Computed values

Task: estimate the HSE06 result for YCuSeS (P3m1).
Answer: ΔEf -1.54 eV/atom

Q: What does r2SCAN give for cubic In2Th3C (P4132)?
A: The ΔEf is -0.36 eV/atom.

Task: estimate the r2SCAN result for orthorhombic RuPuB4 (Cmmm).
Answer: ΔEf -0.61 eV/atom

Q: What does r2SCAN+rVV10 give for hexagonal ordered W0.75Mo0.25S2 (P-6m2)?
A: The ΔEf is -0.94 eV/atom.

Task: estimate the r2SCAN+U result for trigonal V2MnAg2BaO8 (P-3).
Answer: ΔEf -2.14 eV/atom

Q: What does r2SCAN give for rhombohedral PtNi8Ca3 (R-3m)?
A: The ΔEf is -0.26 eV/atom.

Task: estimate the r2SCAN+U+rVV10 result for tetragonal NbCrO5 (P4/n).
Answer: ΔEf -2.27 eV/atom

Q: What does r2SCAN give for V2AlC MAX phase (P63/mmc)?
A: The ΔEf is -0.59 eV/atom.
As measured, it has a formation enthalpy of -188.3 kJ/mol (298 K, from measured equilibrium temperature).

Task: estimate the r2SCANh result for monoclinic IrInO4 (P21/c).
Answer: ΔEf -1.20 eV/atom

Q: What does r2SCAN give for monoclinic Al2Ra4O7 (P21/c)?
A: The ΔEf is -2.98 eV/atom.

Task: estimate the optB86b-vdW result for rhombohedral LiSb2Te4 (R-3m).
Answer: ΔEf -0.28 eV/atom

Q: What does r2SCAN give for gamma-lithium iron(III) oxide?
A: The ΔEf is -1.91 eV/atom.
Experimentally, LiFeO2 (alloy, Fm-3m) has a formation enthalpy of -1.945 eV/atom (solution calorimetry).